## Hf2GaBi3 (P-4m2, tetragonal), -3% (001) biaxial strain
hybrid DFT (HSE06) results
V/N: 23 Å³/atom

## MgTiCuZn (F-43m, cubic), at 15 GPa
DFT (LDA) results
V/N: 13 Å³/atom

## wurtzite MgO (P63mc)
rigid-ion Morse (force field) results
V/N: 12 Å³/atom
expt.: MgO (Fm-3m): volume 9.34 Å³/atom (diffraction)

## PtNiAl2 (I-4m2, tetragonal)
r2SCAN+rVV10 results
V/N: 13 Å³/atom

## PtN2O2 (R-3m, rhombohedral), at 3 GPa
r2SCAN+rVV10 results
V/N: 12 Å³/atom

## GeTiO4 (Cc, monoclinic), -2% (100) biaxial strain
r2SCAN+D3(BJ)-ATM+SOC results
V/N: 18 Å³/atom

## BaPb2F6 (Immm)
DFT (PBEsol) results
V/N: 18 Å³/atom

## ordered Mg0.75Hg0.25Se (P-43m, cubic), +2.4% (111) biaxial strain
DFT (r2SCAN) results
V/N: 28 Å³/atom

## ordered Cd0.75Zn0.25Pt (I4/mmm, tetragonal)
PET-OMAD-S (machine-learned potential) results
V/N: 16 Å³/atom

## CsHg2GaSe4 (I222, orthorhombic)
PET-OMAD-S (machine-learned potential) results
V/N: 31 Å³/atom

## Pb2Zn3S3Se2 (R3m, rhombohedral)
DFT (LDA) results
V/N: 24 Å³/atom

## ordered Cd0.5Hg0.5O (P6_3/mmc, hexagonal)
vdW-DF2 results
V/N: 18 Å³/atom
expt.: Cd0.5Hg0.5O (C2/m): volume 15.04 Å³/atom (diffraction)

## Cu2TlGaSe4 (I-4, tetragonal)
PET-OMAD-S (machine-learned potential) results
V/N: 23 Å³/atom

## PbHg4S3Se2 (C2/m, monoclinic)
DFT (r2SCAN) results
V/N: 23 Å³/atom

## Ga2AlSb3 (Cmc2_1, orthorhombic)
DFT (r2SCAN) results
V/N: 29 Å³/atom

## Sc2YAlN4 (P3m1)
DFT (r2SCAN) results
V/N: 14 Å³/atom